DFT results

| crystal | symmetry | system | theory | V/N [A^3/atom] | experiment |
|---|---|---|---|---|---|
| V<sub>4</sub>ZnC<sub>2</sub>As | P-6m2, #187 | - | GGA-PBEsol | 11.6 | - |
| MgCdHg<sub>2</sub>Te<sub>4</sub> | I-4m2, #119 | - | GGA-PBEsol | 27.1 | - |
| NaNiTi2F11 | C2/m | - | PBE+U | 13.0 | - |
| Cr2B | I4/mcm | +2% biaxial strain in the (001) plane | MACE-MPA-0 (machine-learned potential) | 9.7 | unstrained Cr2B (I4/mcm): volume = 9.67 Å³/atom (diffraction) |
| Hf4AuZnC2 | P-6m2 | - | r²SCAN | 16.2 | - |
| Sr<sub>2</sub>Ti<sub>2</sub>Sb<sub>2</sub>OF<sub>2</sub> | I4/mmm, #139 | (001)-plane biaxial strain: -1% | r²SCAN | 19.6 | - |
| AuCu | Pm-3m | - | AM05 | 14.3 | AuCu (P4/mmm): volume = 14.39 Å³/atom (diffraction) |
| Bi<sub>3</sub>SbTe<sub>3</sub> | P2<sub>1</sub>/m, #11 | - | HSE | 37.2 | - |
| HfMn<sub>3</sub>Ga<sub>8</sub> | P3m1, #156 | under an applied pressure of 3 GPa | GGA-PBEsol | 15.2 | - |
| PbZrSn<sub>2</sub>O<sub>7</sub> | P2<sub>1</sub>/m, #11 | - | r²SCAN | 14.4 | - |
| VW<sub>3</sub>O<sub>8</sub> | Imm2, #44 | - | GGA-PBEsol | 10.8 | - |
| LaBi | P4/mmm | - | SCAN | 31.9 | - |
| In<sub>3</sub>AlSb<sub>4</sub> | P-1, #2 | C2/m-ordered, unlike-pair fraction 42% | GGA-PBEsol | 26.4 | - |
| In<sub>3</sub>GaAs<sub>2</sub>Sb<sub>2</sub> | Fmm2, #42 | (001)-plane biaxial strain: +1.5% | GGA-PBEsol | 30.0 | - |
| V<sub>2</sub>AgO<sub>6</sub> | P-1, #2 | under an applied pressure of 6 GPa | GGA-PBEsol | 10.8 | - |
| HgZn<sub>3</sub>S<sub>2</sub>Te<sub>2</sub> | R3m, #160 | - | r²SCAN | 25.4 | - |